Simulation summary

crystal	symmetry	system	theory	remark	result	observed
pyrochlore Gd2Ti2O7	-	Sr_Gd center, 1 in every 8 substituted	PBEsol	-	computed widest band gap in the vicinity of the Fermi level 2.746 eV; computed highest occupied to lowest unoccupied eigenvalue gap 0.000 eV	undoped Gd2Ti2O7 (cubic pyrochlore, Fd-3m): band gap 3.5 eV
ordered Mg0.125Cd0.75Hg0.125Te	Pm, no. 6	Bi_Te center (site 7 of 8), 1 in every 16 substituted	HSE12s	doubtful: a missing or small moment may come from starting with too little spin, or none	computed widest band gap in the vicinity of the Fermi level 0.864 eV; net spin magnetization integrated over the cell 0.000 Bohr magnetons; largest atomic spin magnetic moment 0.000 Bohr magnetons	-
chalcopyrite ZnSnP2	-	Ta_Sn center, 1 in every 8 substituted	HSE06	-	computed widest band gap in the vicinity of the Fermi level 0.530 eV; computed highest occupied to lowest unoccupied eigenvalue gap 0.486 eV; net spin magnetization integrated over the cell 1 Bohr magnetons; largest atomic spin magnetic moment 0.565 Bohr magnetons	undoped ZnSnP2 (chalcopyrite, I-42d): band gap 1.6 eV (direct, approximate value)
BeO	F-43m, no. 216	Cl_O center, 1 in every 27 substituted	HSE06	-	computed widest band gap in the vicinity of the Fermi level 8.175 eV; computed highest occupied to lowest unoccupied eigenvalue gap 0.000 eV	undoped BeO (wurtzite, P63mc): band gap 10.59 eV
wolframite-type NiMoO4	P2/c, no. 13	Cu_Mo center, 1 in every 4 substituted	HSE06	not the ground state	computed widest band gap in the vicinity of the Fermi level 0.656 eV; computed highest occupied to lowest unoccupied eigenvalue gap 0.656 eV; net spin magnetization integrated over the cell 5 Bohr magnetons; largest atomic spin magnetic moment 1.212 Bohr magnetons	undoped NiMoO4 (P2/c): band gap 1.7 eV (polycrystal, 295 K, optical reflectance edge)
ordered Cd0.25Zn0.75S0.75Te0.25	P3m1, no. 156	Cu_Cd center (next to 1 S and 3 Te), 1 in every 6 substituted	HSE06	-	computed widest band gap in the vicinity of the Fermi level 0.257 eV; computed highest occupied to lowest unoccupied eigenvalue gap 0.000 eV	-
zinc-blende ZnS	F-43m, no. 216	Co_Zn center, 6.25% Co-doped	HSE06	-	computed widest band gap in the vicinity of the Fermi level 3.253 eV; computed highest occupied to lowest unoccupied eigenvalue gap 3.253 eV; net spin magnetization integrated over the cell 3 Bohr magnetons; largest atomic spin magnetic moment 2.590 Bohr magnetons	undoped ZnS (zinc blende, F-43m): band gap 3.68 eV (direct, bulk)
ReSSe	I-4m2	neutral H interstitial, 24-atom cell	EV93	-	computed widest band gap in the vicinity of the Fermi level 0.434 eV; computed highest occupied to lowest unoccupied eigenvalue gap 0.000 eV	undoped ReSSe (alloy, P-1): optical gap 1.39 eV (exciton peak in optical absorption)